Simulation summary

| formula | symmetry | system | method | remark | result | experiment |
|---|---|---|---|---|---|---|
| CTi3O8 | R3m | - | SevenNet-l3i5+D3(BJ) (machine-learned potential) | - | formation energy -2.35 eV per atom | - |
| InGaN2 | Pmc2_1 | -0.75% strain applied along the [010] axis | GFN1-xTB (tight binding) | without LO-TO splitting | highest zone-center phonon 460 cm⁻¹ | - |
| CsBiRe2O8 | P-3m1 | (0001) in-plane biaxial strain of -3% | PBEsol | - | volume 21.3 Å³ per atom | - |
| stannous sulfide | P6_3/mmc | - | r²SCAN | doubtful: it includes the strain energy of another functional's geometry | energy relative to the Cmcm structure 147.4 meV/atom | - |
| delafossite copper aluminum dioxide | R-3m | (0001) in-plane biaxial strain of -1.2% | PBE | - | lowest optical phonon at the zone centre (negative if imaginary) 147.9 cm⁻¹; mean electronic relative permittivity 5.590; long-wavelength refractive index (mean over directions) 2.364; birefringence (extraordinary less ordinary index) -0.316 | unstrained CuAlO2 (R-3m): electronic permittivity = 3.6 (single crystal, along c, refractive index from interference fringes) |
| PbGeO2 | Cm | - | rev-vdW-DF2 | - | electron effective mass 0.39 electron masses | - |
| tetragonal CsO2 | I4/mmm | +2% biaxial strain in the (001) plane, other dimensions held | r²SCAN | - | density of states within about 0.2 eV of the Fermi level 2.330 states/eV per atom; mean Fermi velocity 0.906 10⁵ m/s; energy relative to the unstrained cell 3.147 meV/atom; mean in-plane stress, positive in tension 1.012 GPa | - |
| Li2MnV3O8 | R3m | - | PBE | - | largest spin moment on one atom 4.135 μB | - |
| Pb3SnTe4 | P4/mmm | (001) in-plane biaxial strain of +1.2% | AM05 | - | hole mass (harmonic mean over directions) 0.079 m_e; energy relative to the unstrained cell 3.742 meV/atom; mean in-plane stress, positive in tension 1.431 GPa | - |
| bismuth oxyselenide | I4/mmm | -3% strain applied along the [001] axis | PBEsol | - | calculated smallest direct gap 1.373 eV | - |
| SrLa2SnO6 | P2_1/c | - | RPBE | doubtful: it includes the strain energy of another functional's geometry | formation energy -2.52 eV per atom | - |
| Ge5Si7 | Cm | +1% biaxial strain in (001), no Poisson relaxation | HSE06@PBE | - | calculated band gap 0.98 eV | - |
| Mg2CdZn5O8 | R3m | (0001) in-plane biaxial strain of +1.5% | PBE | - | lattice constant a 3.346 Å; lattice constant c 64.60 Å; density 4.897 g/cm³; mean distance to the nearest neighbour 2.008 Å; shortest distance from Mg to its first shell of neighbours 1.992 Å; longest distance from Mg to its first shell of neighbours 2.032 Å | - |
| ZB indium monophosphide | - | (001) in-plane biaxial strain of +2% | CHGNet 0.3.0 (machine-learned potential) | - | volume 26.6 Å³ per atom | unstrained InP (F-43m): volume = 25.03 Å³/atom (diffraction) |
| Ge2As2Te5 | P-3m1 | +1.5% strain applied along the [11-20] axis | LDA | doubtful: the gap is so narrow that the bands may be crossed or inverted | calculated smallest direct gap 0.168 eV | - |
| TaAl5 | R-3c | +0.75% uniaxial strain along [0001] | EAM (force field) | doubtful: it relaxed to a cell whose proportions differ from the given one's by over 8% | volume 16.9 Å³ per atom | - |